Computed values

Cu₂HgGeS₄ (space group Ama2) | DFT-r2SCAN | calculated band gap: 0.00 eV [lab value: Cu2HgGeS4 (high-temperature orthorhombic, Pmn21): band gap 1.6 eV]
SnTiSe₄ (space group C2) | DFT-r2SCAN (remark: doubtful: it includes the strain energy of another functional's geometry) | formation energy per atom: -0.80 eV/atom
NbCo₃Al₂ (space group P4/mmm) | TM | formation energy per atom: -0.45 eV/atom
LuIn₂ (space group P6/mmm) | PET-MAD-S 1.6 (machine-learned potential) | formation energy per atom: -0.39 eV/atom
Hf₂CoNiSi₄ (space group Pm), with the lattice vectors of Ti₂CoNiSi₄ | DFT-r2SCAN | calculated band gap: 0.00 eV
K2PdF3Br (space group Amm2) | DFT-PBEsol | formation energy per atom: -1.95 eV/atom
WCo₄Rh₄ (space group Cm), biaxial ε∥ = +1%, (100) plane | SevenNet-0 (machine-learned potential) | direction-averaged in-plane stress σip (positive for tension): 3.674 GPa
Cr2Pd3Pt3 (space group Fmmm), no spin | DFT-r2SCAN | density of electronic states g(E) within roughly 0.4 eV on either side of the Fermi level: 1.726 states/eV per atom
La3GdIn4 (space group P4/mmm) | DFT-PBEsol | magnetic moment per atom: 0.89 μB/atom
ZrNi₂Si₂ (space group I4/mmm), biaxial ε∥ = -1%, (100) plane | DFT-r2SCAN | unit-cell parameter c: 9.545 angstrom | density ρ: 6.557 g/cm³ | average nearest-neighbor distance: 2.368 angstrom | shortest Si–neighbor distance in the first coordination shell: 2.238 angstrom | largest Si–ligand distance in the first coordination shell: 2.311 angstrom | εzz (z normal to the (100) plane): 0.893 % [lab value: unstrained ZrNi2Si2 (I4/mmm): a = 3.75, c = 9.68 Å (diffraction)]
CdZnTe2 (space group R3m) | bond-order (force field) | average volume per atom: 30.7 Å^3/atom
Bi₂Ge₂O₇ (space group Fd3̄m), -1.2% [001] uniaxial strain | DD-r²SCANH | calculated band gap: 4.24 eV